MgS (F-43m) (on the r2SCAN structure) was studied in B3LYP, where its computed least direct gap equals 4.99 eV.

Within r²SCAN0, La3Se4 (I-43d) is found to have an energy of formation of -2.44 eV/atom. Measurements on it find a formation enthalpy of -1340 kJ/mol (298 K).

Within optB88-vdW, ferrous sulphate (FeSO$_4$) (Pnma) is found to have a volume of 11.9 Å³/atom. Experiment gives it a volume of 11.81 Å³/atom (293 K, diffraction).

Within PBE+D3, gadolinium ferrite (GdFeO3) (Pnma) is found to have an elastic constant C33 of 261 GPa, an elastic constant C44 of 78.7 GPa and an elastic constant C66 of 103 GPa.

Within r²SCAN+rVV10, stannite copper cadmium tin selenide (I-42m) is found to have a volume of 24.2 Å³/atom. Experimentally, Cu2CdSnSe4 (I-42m) has a volume of 24.26 Å³/atom (diffraction).

Within r²SCAN+D4, NaCl-type sodium bromide is found to have a static permittivity of 5.9. In the lab, it shows a static permittivity of 6.

zinc-blende boron monoarsenide was studied in r²SCANh, where its electronic permittivity equals 8.95.

copper sulphate (CuSO$_4$) (Pnma) was studied in revPBE+D3, where its static permittivity equals 11.6. Experiment gives it a static permittivity of 10.3 (298 K, at 60 MHz).

Within SCAN, thenardite-type cadmium orthosilicate is found to have an energy of formation of -2.07 eV/atom.

half-Heusler BiLuPt was studied in optB88-vdW, where its longitudinal speed of sound equals 3.37 km/s, its transverse speed of sound equals 1.74 km/s and its Debye temperature equals 199 K. Experiment gives it a Debye temperature of 190 K (cubic half-Heusler, calorimetric, specific heat).

Cr$_3$Ir (Pm-3n) was studied in LAK, where its energy of formation equals -0.01 eV/atom.

Within LAK, α-niobium(IV) oxide is found to have an energy of formation of -2.86 eV/atom. Experiment gives NbO2 (I41/a) a formation enthalpy of -796.6 kJ/mol (298 K).

Within r²SCAN+rVV10, EuGeK$_2$Se$_5$ (P2$_1$/c) is found to have a cohesive energy of 3.63 eV per atom.

CaFeO$_6$Si$_2$ (C2/c) was studied in r2SCAN, where its volume equals 11.2 Å³/atom. Measurements on it find a volume of 11.23 Å³/atom (100 K, diffraction).

holmium ferrite (HoFeO$_3$) (Pnma) was studied in revPBE, where its volume equals 11.6 Å³/atom. Experiment gives it a volume of 11.22 Å³/atom (diffraction).

europium(III) tungstate (Eu$_2$W$_3$O$_{12}$) (C2/c) was studied in r2SCAN, where its cohesive energy equals 6.32 eV per atom.